Simulation summary

formula; symmetry; case; functional; remark; volume [Å^3/atom]; measured
demicheleite-(Cl) (BiSCl); -; under biaxial strain of +1.5% in the (001) plane; PBE+D3(BJ); -; 25.5; unstrained BiSCl (Pnma): volume 25.33 Å³/atom (diffraction)
ScTaB₂; Pmn2₁; under biaxial strain of +1.5% in the (010) plane; PBEsol; -; 12.1; -
EuFe6Co6B6; R-3m; -; PBE+U; -; 10.3; -
Cd₅S₄Te; I4/m; -; LDA; -; 21.0; -
cubic BaPbO₃; Pm-3m; -; PBEsol; -; 15.7; BaPbO3 (C2/m): volume 15.47 Å³/atom (diffraction)
NdCo4Al8; I4/mmm; -; PBE; -; 14.6; -
Al₄TeSe₂S; P3m1; -; LDA; -; 24.6; -
CdZn₃SeTe₃; P3m1; pressure: 4.5 GPa; MACE-MPA-0 (machine-learned potential); -; 27.5; -
NaLaPb2O6; Amm2; -; SevenNet-0 (machine-learned potential); -; 15.6; -
MnP; P6₃/mmc; -; PBEsol; not the ground state; 11.9; MnP (Pnma): volume 12.34 Å³/atom (diffraction)
TiVMoSi₆; P2; -; PET-MAD-S 1.6 (machine-learned potential); -; 13.1; -
Sn₂GeSi; Pmm2; under biaxial strain of +2% in the (001) plane; PBE; -; 29.8; -
Hg8SSe3Te4; C2/m; -; optB88-vdW; -; 27.0; -
HfWN₂; Cm; -; AM05; -; 10.7; -
MgZn₃O₄; P3m1; under biaxial strain of -3.6% in the (0001) plane; rigid-ion Morse (force field); -; 11.4; -
PbSbAsO6; P-31c; -1.2% biaxial strain in the (0001) plane; PBEsol; -; 13.6; -